DFT results

formula	symmetry	case	theory	remark	result	expt.
Co2YLaGe2Si4	Amm2	-	GAM	-	formation energy -0.52 eV atom⁻¹	-
NbInO4	Pnc2	(001) plane strained biaxially by +1.2%	DD-r2SCANH	-	calculated E_g^dir 5.517 eV	-
MoPtCu	P-6m2	-	GGA-PBEsol	-	formation energy -0.14 eV atom⁻¹	-
Ir3Ru3Ti3CdMg2	Imm2	-	optB88-vdW	doubtful: it includes the strain energy of another functional's geometry	E_mix (ref. MgTiRuIr and CdTiRuIr, both F-43m) -2.672 meV/atom	-
CaSiP2	I-42d	-	r2SCAN meta-GGA	-	static relative permittivity 20.4	-
CuIr2Ta	I4/mmm	(001) plane strained biaxially by -1.6%	OFR2	-	electronic DOS in a window of about ±0.2 eV centered on the Fermi energy 0.553 states/eV per atom; average band velocity magnitude at E_F 5.340 10⁵ m/s; strain energy 5.928 meV/atom; mean in-plane stress σ_∥ (positive = tensile) -4.228 GPa	-
BeBaSiO4	Cm	-	CAM-B3LYP	-	calculated VBM–CBM gap 9.34 eV	-
CuMo2Nb	P4/mmm	-	GGA-PBEsol	-	minimum optical phonon frequency ω_min at the Γ point (imaginary modes negative) 174.7 cm⁻¹	-
AuCuY2	Fm-3m	-	LAK	doubtful: it includes the strain energy of another functional's geometry	formation energy -0.53 eV atom⁻¹	-
Cs3KAg4O4	P1	-	r2SCAN meta-GGA	-	formation energy -0.83 eV atom⁻¹	-
PtVTa2	P4/mmm	-	MACE-MPA-0 (machine-learned potential)	-	average volume per atom 16.3 A^3/atom	-
anti-ThCr2Si2-type BiGd2O2	-	-	GGA-PBEsol	-	minimum optical phonon frequency ω_min at the Γ point (imaginary modes negative) 57.58 cm⁻¹	-
RbInS2	I4/mcm	-	GGA-PBEsol	-	m_e* 0.27 m_e	-
CaGeTeSe	P2/m	-	GGA-PBEsol	-	bulk modulus 51 GPa	-
SrRbH2F	P4/mmm	keeping the RbCaH2F lattice	PET-MAD-S 1.6 (machine-learned potential)	-	minimum optical phonon frequency ω_min at the Γ point (imaginary modes negative) -120.8 cm⁻¹	-
InNiRuSc	F-43m	-	PET-OMat-S (machine-learned potential)	-	bulk modulus 138 GPa	-
TiBaN2	P4/nmm	-	WC	-	elastic constant C33 144.6 GPa; elastic constant C44 36.46 GPa; isotropic Poisson ratio (VRH) 0.310; polycrystalline longitudinal sound velocity 5.691 km s⁻¹; polycrystalline shear wave velocity 2.985 km s⁻¹; elastic-constant Debye temperature T_D 397.2 K	-
Sn2Ni	Fm-3m	-	MS2	doubtful: it includes the strain energy of another functional's geometry	formation energy -0.26 eV atom⁻¹	-
delafossite CuGaO2	R-3m	-0.5% biaxial strain in the (10-10) plane	r2SCAN meta-GGA	-	calculated E_g^dir 2.244 eV	unstrained CuGaO2 (Pna21): band gap 1.47 eV (powder, diffuse reflectance absorption edge)
HgZn4S4Te	R3m	-	r2SCAN meta-GGA	without LO-TO splitting	highest phonon wavenumber at q = 0 (without LO–TO splitting) 335 cm⁻¹	-
Sn2Pb2Se2TeS	Cm	ε_[010] = +0.8%, uniaxial	GGA-PBEsol	doubtful: this method may have relaxed the cell to another structure than the given one; without LO-TO splitting	highest phonon wavenumber at q = 0 (without LO–TO splitting) 168 cm⁻¹	-
PtRuSc2	P4/mmm	(100) plane strained biaxially by +1%	r2SCAN meta-GGA	doubtful	electronic DOS in a window of about ±0.2 eV centered on the Fermi energy 0.223 states/eV per atom; average band velocity magnitude at E_F 5.585 10⁵ m/s	-
AlZn3Pt4	I4/mmm	-	HSE06 hybrid DFT	without LO-TO splitting	highest phonon wavenumber at q = 0 (without LO–TO splitting) 305 cm⁻¹	-
Mo5Nb2Ta	I4/mmm	(001)-plane biaxial strain: -1.5%, cell clamped out of plane	PET-OMat-S (machine-learned potential)	without LO-TO splitting	highest phonon wavenumber at q = 0 (without LO–TO splitting) 259 cm⁻¹	-